DFT results

formula & space group & case & method & remark & result & observed \\
\hline
FeSb₂ (iron diantimonide) & Pnnm & relaxed from Pnn2 & rVV10 & - & V/N 20.8 Å3/atom & volume = 20.32 Å³/atom (diffraction) \\
Al₃InN₄ & Pm & - & PBE & - & E_form -0.97 eV/atom & - \\
InBN2 & R3 & at 5 GPa & r²SCAN+D3(BJ) & - & relative volume change -5.444 % & - \\
Ga₂RhRu & Fm-3m & - & PBEsol & - & C44 106.4 GPa; ν_H 0.295; longitudinal sound speed in the polycrystalline material 5.838 km/s; polycrystalline shear wave velocity 3.149 km/s; θ_D^el 441.1 K & - \\
Hf4ZrN5 & R-3m & at 10 GPa & PBEsol & - & electronic DOS in a window of about ±0.2 eV centered on the Fermi energy 0.315 states/eV per atom & - \\
Ru₂GeSi & Pmn2₁ & biaxial ε_∥ = -0.5%, (001) plane & PBEsol & - & V/N 13.8 Å3/atom & - \\
WS₂ (tungsten disulfide) & - & sheet & PBE & - & electron affinity χ 3.88 eV & - \\
W₂Mo₂Se₅Te₃ & P3m1 & - & LDA & - & average electron effective mass 0.75 m0 & - \\
Zr6GaAl5 & C2/m & - & PET-OMAD-S (machine-learned potential) & - & V/N 18.7 Å3/atom & - \\
SnI₂ (tin(II) iodide) & - & sheet & HSE06 & - & electron affinity χ 3.56 eV & - \\
AlGaAs₂ & P3m1 & P3m1 site ordering, fraction of unlike pairs = 50% & HSEsol & doubtful: it includes the strain energy of another functional's geometry & relative energy taking the P3m1 atomic ordering with 33% unlike-species pairs as zero 0.765 meV atom⁻¹ & - \\
Mg3ZnO4 & Pm-3m & -1.5% uniaxial strain along [111] & PBE & - & computed band gap 2.16 eV & - \\
Ti₂AlLiO₆ & P4/mmm & - & SevenNet-0 (machine-learned potential) & - & lowest optical phonon frequency at Γ (imaginary shown as negative) -316.6 1/cm & - \\
NiPtGe₂ & Pmc2₁ & +1% [100] uniaxial strain & RPBE & - & electronic DOS in a window of about ±0.2 eV centered on the Fermi energy 0.284 states/eV per atom & - \\
Sr2ZrTiO6 & Pmm2 & - & r²SCAN+rVV10 & - & computed band gap 2.90 eV & - \\
Ti₂PbBaO₆ & Pmm2 & +2% [001] uniaxial strain & HSE06 & - & computed band gap 3.33 eV & - \\
Sn₂Ni₂Cu₃Ag & Amm2 & pressurized to 4 GPa & LDA & - & V/N 13.4 Å3/atom & - \\
Heusler Ni₂MnSi & - & - & PW91 & - & magnetization M 0.92 μB per atom & - \\
MoSTe & P3m1 & biaxial ε_∥ = -1%, (0001) plane & PBE+D3(BJ) & - & electronic DOS in a window of about ±0.4 eV centered on the Fermi energy 0.125 states/eV per atom; strain-induced change in total energy 2.947 meV atom⁻¹; average in-plane stress (σ_xx + σ_yy)/2 (tensile > 0) -2.186 GPa & - \\
AlGaIn₂O₆ & P-6m2 & +0.75% [0001] uniaxial strain & PBEsol & - & average transverse strain -0.217 % & - \\
GeCdS₂ & P4/mmm & - & rVV10 & - & bulk modulus B 68 GPa & - \\
PbCu₂O₂ & C2/c & - & PBE & - & V/N 15.8 Å3/atom & volume = 15.08 Å³/atom (diffraction) \\
gamma-titanium monohydride & P4₂/mmc & biaxial ε_∥ = +2.4%, (001) plane & r2SCAN & - & V/N 10.2 Å3/atom & - \\
ZrNbPb₂O₆ & P4/mmm & - & r2SCAN & - & electronic DOS in a window of about ±0.2 eV centered on the Fermi energy 0.346 states/eV per atom & - \\